[PBEsol] Hf6C3N2O (C2/m, No. 12): formation energy from the elements = -1.62 eV per atom
[r2SCAN] LiCd2AlSe4 (I-4, No. 82), Sn_{Al}, substituted fraction x = 1/5: net magnetic moment of the simulation cell (spin only) = 0.967 μB, largest on-site spin moment = 0.163 μB
[HISS] YFeB (P4/nmm, No. 129), neutral Va_{Y}, 24 atoms per supercell: mean density of states in a window of roughly ±0.4 eV centred on E_F = 0.388 states/eV per atom, spin polarization ratio near the Fermi energy = -0.60 %, net magnetic moment of the simulation cell (spin only) = 13.46 μB, largest on-site spin moment = 2.160 μB
[HSEsol] Pb2SeTe (P4/mmm), P substituting for Se (site 1 of 2), 1 in 6 (remark: doubtful): net magnetic moment of the simulation cell (spin only) = 0.000 μB, largest on-site spin moment = 0.000 μB
[HSE06] Zn7S3Se4 (R3m, No. 160), Bi_{Se} (site 2 of 4), substituted fraction x = 1/12: calculated electronic gap between occupied and empty levels = 0.000 eV
[M08-SO] Al6NP4As (Pm, No. 6): calculated largest energy gap near the Fermi level = 3.101 eV, calculated electronic gap between occupied and empty levels = 3.101 eV
[r2SCAN] (10-10) Mg3Y4Bi surface (R-3m, No. 166), 7.7 Å thick film: mean density of states in a window of roughly ±0.2 eV centred on E_F = 1.056 states/eV per atom
[HSE06] Cd2ZnS3 (P63mc), (10-10) surface, 10.4 Å film: electron affinity (EA) = 3.88 eV
[PBEsol] (1 0 0) Ca2Au2Cu surface (Immm, No. 71), 4.2 Å thick film: workfunction = 3.43 eV
[LAK] Co2Al5 (P6_3/mmc, No. 194) (remark: doubtful: it includes the strain energy of another functional's geometry): formation energy from the elements = -0.32 eV per atom; vs experimental value: formation enthalpy -290 kJ/mol (experimental value quoted from de Boer et al.)
[HISS] In5GaTeSe5 (Cm, No. 8): calculated energy band gap = 1.47 eV
[SOGGA] ZrPS (C2/m), neutral S vacancy, 30-atom cell, from the pure elements (remark: doubtful: it includes the strain energy of another functional's geometry): formation energy = 2.88 eV
[HSE06] In7GaGeP7 (P1), far pair: calculated largest energy gap near the Fermi level = 0.631 eV, calculated electronic gap between occupied and empty levels = 0.000 eV
[r2SCAN] CoCuAl5 (R3m), (11-20) surface, 4.2 Å film (remark: doubtful): net magnetization = 0.18 μB/atom
[r2SCAN] Ag3InAl2Se6 (I-4, No. 82): a-axis length = 6.052 angstrom, length of lattice vector c = 33.74 angstrom
[r2SCAN] (1 0 0) AuAg2Sn surface (I-4m2, No. 119), 6.5 Å thick film: workfunction = 4.31 eV
[HISS] Y4RuCu2Zn (R-3m), Fe substituting for Cu, 1 in 8: mean density of states in a window of roughly ±0.4 eV centred on E_F = 0.478 states/eV per atom
[MACE-MPA-0 (machine-learned potential)] (1 1 0) Ca2PtAu surface (P4/mmm, No. 123), 12.4 Å thick film: E_surf = 0.61 J m-2
[HSEsol] MnB3 (C2/m, No. 12): calculated energy band gap = 0.00 eV
[HSE06] ordered Cs0.5KNa0.5AuAs (Pm, No. 6): density = 5.242 g/cm3, average nearest-neighbour interatomic distance = 2.929 angstrom, a-axis length = 6.306 angstrom, cell length b = 6.166 angstrom, length of lattice vector c = 6.564 angstrom, conventional-cell β = 105.1 °
[r2SCAN+D3(BJ)-ATM] Ga3Al5P8 (Amm2), neutral P vacancy (site 6 of 6), 32-atom cell (remark: doubtful): calculated largest energy gap near the Fermi level = 0.933 eV
[r2SCAN] RbPdF6 (R-3m): formation energy from the elements = -1.78 eV per atom
[PET-MAD-S 1.6 (machine-learned potential)] Ga2NP (Cm, No. 8), neutral P_{Ga} (site 3 of 4), pure-element reservoirs, 32-atom supercell: formation energy = 2.01 eV
[r2SCAN] Au2Ag6Sb, (010) film, about 13 Å thick (on the ordered crystal's own axes), with Mg for the outermost Ag: workfunction = 3.40 eV
[MACE-MPA-0 (machine-learned potential)] Ru2Cu3Pt5Al4 (Amm2): highest phonon frequency at q = 0 for the cell used in the calculation = 299.1 cm^-1, RuCu4Al2–RuPt4Al2 mixing energy (I4mm endmembers as reference) = -115.6 meV/atom
[PBEsol] Sr2TcO4 (I4/mmm, No. 139): mean density of states in a window of roughly ±0.2 eV centred on E_F = 0.313 states/eV per atom
[HSE06] TiVO4 (C2221), (110) surface, 4.6 Å film: ionization potential = 7.34 eV
[PBEsol] Ba4LaO5 (I4, No. 79), F_{O} (next to 5 Ba and 1 La), substituted fraction x = 1/15: mean density of states in a window of roughly ±0.4 eV centred on E_F = 0.242 states/eV per atom
[HSE06] Cu2CdGeS3Te (Cm), (010) surface, 4.0 Å film: E_surf = 0.38 J m-2
[r2SCAN] Zr12ON3 (P312, No. 149): density = 6.540 g/cm3, average nearest-neighbour interatomic distance = 2.271 angstrom, a-axis length = 5.712 angstrom, length of lattice vector c = 10.36 angstrom, mean interatomic distance between oxygen and its 6 nearest neighbouring atoms = 2.295 angstrom, mean interatomic distance between nitrogen and its 6 nearest neighbouring atoms = 2.270 angstrom
[PBEsol+DMFT] BaVSn2F8 (P-1), (110) surface, 10.4 Å film: largest local d moment surviving at long times in the paramagnet = 2.970 μB, maximum short-time (τ = 0) d-shell moment = 3.005 μB
[r2SCAN] (11-20) MgPt2Zn2Ga2 surface (R-3m, No. 166), 4.3 Å thick film: workfunction = 4.11 eV